AM05 run on cubic Fe (elemental iron) (Fm3̄m, no. 225) finished: incompressibility = 316 GPa; vs measured: Fe (Im-3m): bulk modulus = 170 GPa (293 K)
PBEsol run on monoclinic Sc₃GaP₄ (Cm, no. 8) (remark: without LO-TO splitting) finished: highest Γ-point phonon frequency = 344 cm-1
PET-MAD-S 1.6 (machine-learned potential) run on monoclinic NbZr₃Si₂Ge₂ (Pm, no. 6) finished: volume = 17.6 Å³ per atom
PET-OMAD-S (machine-learned potential) run on orthorhombic BaZrTe₃ (Pnma, no. 62) finished: min. optical phonon freq. at Γ (imag. as negative) = 31.23 cm-1
r2SCAN run on TiNbAlC (P-3m1), P-3m1 order with 17% unlike pairs finished: average DOS within approximately ±0.4 eV of the Fermi level = 0.339 states/eV per atom, energy difference ΔE with respect to the P3̄m1 arrangement having 0% dissimilar-atom pairs = -7.355 meV/atom
r2SCAN run on Cs4CdNi3F12 (R-3m), +3.6% biaxial strain in the (0001) plane finished: strain perpendicular to the (0001) plane = -2.487 %
PET-OMat-S (machine-learned potential) run on InGa2AlP4 (Cm), at 1.5 GPa finished: volume = 21.7 Å³ per atom
r²SCAN+rVV10 run on alpha-caesium perrhenate finished: conduction-band effective mass = 2.25 m_0
PBE+D3(BJ) run on tetragonal Na₄AgTl₃ (P4̄m2, no. 115) (remark: doubtful) finished: average DOS within approximately ±0.2 eV of the Fermi level = 0.403 states/eV per atom
revTPSS run on tetragonal Fe₂Pt₂Ni (I4mm, no. 107) finished: magnetic moment = 1.37 μ_B/atom
r2SCAN run on rhombohedral Al₂TeS (R3̄m, no. 166) finished: E_form = -0.31 eV atom⁻¹
r2SCAN run on Hf₄SeS₃Te₄, 2D sheet, in-plane strain: +2%, biaxial (remark: doubtful) finished: IP = 4.79 eV
PBEsol run on YScGaN3 (Imm2), at 10 GPa finished: conduction-band effective mass = 0.33 m_0
PBE+D3(BJ) run on beta-InSe (P63/mmc) finished: volume = 29.5 Å³ per atom
MACE-MPA-0 (machine-learned potential) run on Tl2Ga2SeTe3 (Fmm2) finished: E_form = -0.44 eV atom⁻¹
rVV10 run on orthorhombic Ba₃HfTi₂O₉ (Cmm2, no. 35) finished: E_form = -3.42 eV atom⁻¹
MACE-MPA-0 (machine-learned potential) run on tetragonal HfTa₂C₃ (I4/mmm, no. 139), uniaxial [100] strain of +0.8% finished: volume = 11.6 Å³ per atom
HSE06+D4 run on Bi₂Te₃ (dibismuth tritelluride), 2D sheet, in-plane strain: +1.5%, biaxial finished: IP = 5.91 eV
PBE run on trigonal TiNbC (P3m1, no. 156) finished: E_form = -0.59 eV atom⁻¹
r2SCAN run on cubic LiPt₇ (Fm3̄m, no. 225) finished: length of lattice vector a = 7.800 Å, ρ_calc = 19.21 g/cm3, average distance from each atom to its closest neighbor = 2.758 Å, shortest Li nearest-neighbour distance = 2.758 Å, largest Li–ligand distance in the first coordination shell = 2.758 Å; vs measured: a = 7.725 Å (diffraction)
PBE run on Bi2FeAlO6 (P4/mmm), at 6 GPa finished: volume = 10.8 Å³ per atom
PBEsol run on trigonal Ga₆NP₃Sb₂ (P3m1, no. 156) finished: calculated band gap = 0.00 eV
PBE run on Au2PbHfO4 (P-3m1), on the lattice of Ag2PbHfO4 (remark: doubtful) finished: average DOS within approximately ±0.2 eV of the Fermi level = 0.182 states/eV per atom
r2SCAN run on tetragonal InGaP₂ (P4̄m2, no. 115), in the InAlP₂ lattice finished: average distance from each atom to its closest neighbor = 2.443 Å, average distance from the Ga site to its 4 nearest neighbors = 2.395 Å
PET-OMat-S (machine-learned potential) run on trigonal PdCo₂Si₆ (P3̄m1, no. 164) (remark: without LO-TO splitting) finished: highest Γ-point phonon frequency = 367 cm-1
MACE-MPA-0 (machine-learned potential) run on hexagonal TiTaSi₂ (P6̄m2, no. 187), uniaxial [001] strain of -1.2% (remark: without LO-TO splitting) finished: highest Γ-point phonon frequency = 233 cm-1
LAK run on rhombohedral CdTiBi₂ (R3m, no. 160) (remark: doubtful: it includes the strain energy of another functional's geometry) finished: E_form = 0.35 eV atom⁻¹
MACE-MPA-0+D3(BJ) (machine-learned potential) run on trigonal Hf₂ZrS₅Se (P3m1, no. 156), under biaxial strain of -1.5% in the (0001) plane finished: volume = 21.7 Å³ per atom
PET-OMAD-S (machine-learned potential) run on orthorhombic ScPb₂NbO₆ (Amm2, no. 38), under biaxial strain of -1% in the (100) plane finished: volume = 13.5 Å³ per atom
PBE run on tetragonal CuGaSe₂ (CGSe) (P4/mmm, no. 123), uniaxially strained by +3% along [001], zero transverse strain finished: calculated band gap = 0.00 eV; vs measured: unstrained CuGaSe2 (chalcopyrite): band gap = 1.7 eV (approximate)
HSE06@PBE run on monoclinic Zn₄Te₃S (Cm, no. 8), uniaxial [010] strain of +1% finished: calculated band gap = 1.47 eV
PET-MAD-S 1.6 (machine-learned potential) run on HgZnSeTe (P3m1) finished: volume = 29.0 Å³ per atom